{"compound": "Ag", "system": "under an applied pressure of 4.5 GPa", "observed": "Ag (Fm-3m) at ambient pressure: volume = 17.06 Å³/atom (diffraction)", "method": "DFT-PBEsol", "volume [Å³/atom]": 16.1}
{"compound": "monoclinic SiO2", "space_group": "C2", "observed": "SiO2 (hexagonal quartz-like): density = 2.65 g/cm³", "method": "DFT-PBEsol", "lattice constant a [Å]": 6.866, "lattice constant b [Å]": 7.669, "lattice constant c [Å]": 6.777, "density [g/cm³]": 2.294, "mean distance to the nearest neighbour [Å]": 1.622, "β of the conventional cell [°]": 102.8}
{"compound": "orthorhombic AlB7P8", "space_group": "Pmm2", "system": "under an applied pressure of 1 GPa", "method": "r2SCAN+D3(BJ)", "volume [Å³/atom]": 16.5}
{"compound": "cubic CsPbF3", "system": "biaxial ε∥ = +1%, (001) plane", "observed": "unstrained CsPbF3 (Pm-3m): volume = 21.77 Å³/atom (diffraction)", "method": "DFT-PBE", "volume [Å³/atom]": 23.8}
{"compound": "D022 NbAl3", "observed": "a = 3.845, c = 8.601 Å (D0_22); NbAl3 (DO22, I4/mmm): density = 4.5 g/cm³ (approximate)", "method": "DFT-PBEsol", "density [g/cm³]": 4.609, "mean distance to the nearest neighbour [Å]": 2.704, "lattice constant a [Å]": 3.823, "lattice constant c [Å]": 8.569, "mean distance from the Nb site to its 12 nearest neighbours [Å]": 2.815}
{"compound": "trigonal HgZnSTe", "space_group": "P3m1", "method": "vdW-DF", "remark": "doubtful: it includes the strain energy of another functional's geometry", "formation energy [eV/atom]": -0.26}
{"compound": "MnNi2Cl6", "system": "sheet", "method": "DFT-PBEsol", "lattice constant a [Å]": 3.479, "lattice constant b [Å]": 18.09, "mean distance to the nearest neighbour [Å]": 2.378, "height between the outermost atoms [Å]": 2.772}
{"compound": "rhombohedral AgSbTe2", "space_group": "R-3m", "method": "DFT-PBEsol", "density of states within about 0.2 eV of the Fermi level [states/eV per atom]": 0.268, "mean Fermi velocity [10⁵ m/s]": 7.178}
{"compound": "ThCr2B6", "space_group": "Immm", "method": "DFT-r2SCAN", "longest distance from Th to its first shell of neighbours [Å]": 3.522}
{"compound": "orthorhombic In2AlP3", "space_group": "Imm2", "method": "PET-OMat-S (machine-learned potential)", "volume [Å³/atom]": 24.3}
{"compound": "HfPdPb", "space_group": "Cmcm", "system": "at 10 GPa", "method": "DFT (LDA)", "remark": "doubtful: the average over energy may be far from the value at the Fermi level itself, and can even change the other way", "density of states within about 0.4 eV of the Fermi level [states/eV per atom]": 0.554}
{"compound": "cubic Sr2HfFeO6", "space_group": "Fm-3m", "system": "biaxial ε∥ = -0.8%, (001) plane", "method": "AM05", "density of states within about 0.2 eV of the Fermi level [states/eV per atom]": 0.363, "spin polarisation near the Fermi level [%]": -100, "largest spin moment on one atom [μB]": 1.688}
{"compound": "rhombohedral Bi2RuFeO6", "space_group": "R3", "method": "DFT-PBEsol", "lattice constant a [Å]": 5.618, "lattice constant c [Å]": 13.29, "density [g/cm³]": 9.200, "mean distance to the nearest neighbour [Å]": 2.069, "shortest distance from Fe to its first shell of neighbours [Å]": 1.973, "longest distance from Fe to its first shell of neighbours [Å]": 2.103}
{"compound": "tetragonal NbRuNiSi2", "space_group": "I-4m2", "method": "DFT-PBE", "density of states within about 0.2 eV of the Fermi level [states/eV per atom]": 0.567, "Drude plasma energy (mean over directions) [eV]": 3.997, "Drude plasma energy (in the basal plane) [eV]": 3.516, "Drude plasma energy (along c) [eV]": 4.818, "resistivity times mean free path, ρλ (mean over directions) [10⁻¹⁶ Ω m²]": 12.04, "resistivity times mean free path, ρλ (in the basal plane) [10⁻¹⁶ Ω m²]": 16.04}
{"compound": "hexagonal YLuH6O6", "space_group": "P-6", "method": "DFT-PBEsol", "remark": "doubtful: the cell is unstable against strain in DFT", "elastic constant C11 [GPa]": 119.2, "elastic constant C12 [GPa]": 51.11, "elastic constant C13 [GPa]": 67.16, "elastic constant C33 [GPa]": 187.4, "elastic constant C44 [GPa]": -26.16}
{"compound": "Cd2InAl3O8", "space_group": "Cm", "method": "DFT-PBEsol", "electron effective mass [m_e]": 0.27}